compound	symmetry	case	method	result	expt.
PbTcO3	Imma	-	DFT-r2SCAN	bulk elastic modulus 191 GPa	-
InLiMg4S6	C2/m	-	DFT-HSE06	formation energy from the elements -1.38 eV atom⁻¹	-
KCr2O4	P21/m	-	r2SCAN+U	volume per atom 13.3 Å³ per atom	-
Be4Se5Zn	P21	-	G₀W₀@r2SCAN, before the exciton	calculated Eg (G0W0, no excitonic correction) 4.67 eV	-
Ba2Pt	R-3m	-	r2SCAN+rVV10	formation energy from the elements -0.67 eV atom⁻¹	-
Cl4KTb	P4/nbm	-	r2SCAN+rVV10	formation energy from the elements -2.50 eV atom⁻¹	-
Fe8Sc3Ta (111) surface	P-4m2	-	DFT-r2SCAN	surface formation energy 2.40 J m-2	-
barium titanate	Cmcm	-	DFT-r2SCAN	formation energy from the elements -3.35 eV atom⁻¹	BaTiO3 (P4mm): formation enthalpy = -1653 kJ/mol (298 K)
CaHf(PO4)2	C2/m	-	r2SCAN+U ΔSCF, scaled to measurement	est. first 4f-to-5d transition energy of Ce(III) in absorption 4.10 eV	-
Mn3GeC	Pm-3m	-	DFT-r2SCAN	largest local moment 3.00 μ_B; saturation magnetisation μ_0M_s 0.00 T; absolute DOS spin polarization at EF 0.00 %; magnetic energy difference ΔE = E_other − EFM (lowest-energy other order) -57 meV per magnetic atom	-
MoTe2	R32	-	r2SCAN+D4	volume per atom 27.2 Å³ per atom	MoTe2 (P63/mmc): volume = 24.96 Å³/atom (diffraction)
Ni9O14	P-1	-	r2SCANh	calculated smallest direct gap 1.70 eV; density 5.99 g/cm3; energy above the convex hull of competing phases 76 meV/atom	-
AlBe2CuSe4	I-4	-	DFT-HSE06	formation energy from the elements -0.86 eV atom⁻¹	-
Ca3Co8Ge8Na2 (001) surface	I4/mmm	spin polarisation off	r2SCAN+rVV10	electron work function 2.32 eV	-
Nb2Co3Ge	P63/mmc	-	DFT-r2SCAN	shear modulus G 95 GPa; Young's modulus (Y) 246 GPa	-
Li2Ni3O6	C2/m	-	DFT-r2SCAN	bulk elastic modulus 116 GPa	-